Computed values

| Formula | Symmetry | System | Functional | Calculated band gap [eV] | experimental value |
|---|---|---|---|---|---|
| orthorhombic antimony selenide | Pnma | - | r2SCANh | 1.6 | band gap = 1.2 eV (orthorhombic) |
| Cl2NbS2 | C2/m | - | r2SCAN meta-GGA | 1.7 | band gap = 1.89 eV (single crystal, 298 K, indirect, optical absorption) |
| gamma-silver iodide | - | - | PBE0 | 3.2 | band gap = 2.8 eV (zincblende) |
| delafossite silver indium oxide | - | at the r2SCAN geometry | HSE06 with spin-orbit coupling | 1.6 | optical gap = 1.9 eV (optical onset) |